* Ta2O5 (Cmmm), (010) surface, film thickness 6.6 Å: HSE06@PBE theoretical VBM–CBM gap 3.74 eV [experiment: bulk Ta2O5 (Amm2): band gap 4.0 eV (powder, diffuse reflectance)]
* WMo2S6 (Cm), vanadium at the Mo position (site 2 of 2), 1/6 substitution: DFT (LDA) (remark: doubtful: it includes the strain energy of another functional's geometry) substitution energy -0.11 eV
* YCo2Ge2 (I4/mmm), neutral V_Y, 25 atoms per supercell: DFT (PBEsol) (remark: doubtful: the average over energy may be far from the value at the Fermi level itself, and can even change the other way) density of states N(E) averaged over approximately EF ± 0.4 eV 0.649 states/eV per atom
* Mo3ReS8 (Pmm2), neutral Mo interstitial, 24-atom cell, from the pure elements: PBE+rVV10L (remark: doubtful: it includes the strain energy of another functional's geometry) formation energy E_f 1.92 eV
* ordered Cd0.5Zn0.5Se (R3m), (11-20) surface, film thickness 4.1 Å: DFT (PBE) EA 3.62 eV
* LiFeN (P63mc): PET-OMat-S (machine-learned potential) wavenumber of the lowest-lying optical phonon at the Brillouin zone centre (negative if imaginary) 58.41 1/cm
* BiSb3Te6 (Cm), nanosheet, 2L: PBE+D3 E_vac − E_VBM 4.74 eV
* SnPbSeTe (I-4m2): LDA (VWN) (remark: doubtful: it includes the strain energy of another functional's geometry) mixing enthalpy with respect to P4/mmm Pb2SeTe and P4/mmm Sn2SeTe 3.890 meV per atom
* InGa2AlO6 (R3), Cd_Al, 1/4 substitution: DFT (PBE) lattice parameter a 5.192 Å, length of lattice vector c 13.90 Å, average nearest-neighbor distance at the 6-coordinate dopant site 2.226 Å, relative variation of the volume per atom 2.939 %
* HfZrI8 (P2): PW91 (remark: doubtful: it includes the strain energy of another functional's geometry) formation energy -1.10 eV/atom
* Ta3Nb2VN6 (P321): DFT (r2SCAN) theoretical VBM–CBM gap 0.00 eV
* cubic BN, O_N, 1/27 substitution: DFT (PBEsol) theoretical widest gap in the density of states around EF 4.166 eV, theoretical E_gap (HOMO-LUMO) 0.000 eV [experiment: undoped BN (zincblende, F-43m): band gap 6.4 eV (300 K, indirect)]
* LaFeSi (P4/nmm), (100) surface, film thickness 4.0 Å: DFT (PBE) (remark: doubtful) electron work function 2.66 eV [experiment: LaFeSi (P4/nmm): work function 3.2 eV (powder)]
* GaAl2P3 (Imm2), (010) surface, 17.4 Å film: HSE06@PBE theoretical VBM–CBM gap 1.84 eV
* AlYO3 (P3m1), (11-20) surface, 9.9 Å film: DFT (PBE) E_vac − E_VBM 4.64 eV
* RhCo (P63/mmc), (10-10) surface, film thickness 6.8 Å: DFT (PBEsol) density of states N(E) averaged over approximately EF ± 0.2 eV 1.449 states/eV per atom, spin polarization near the Fermi level -16.47 %, largest local magnetic moment (spin contribution) 1.834 Bohr magnetons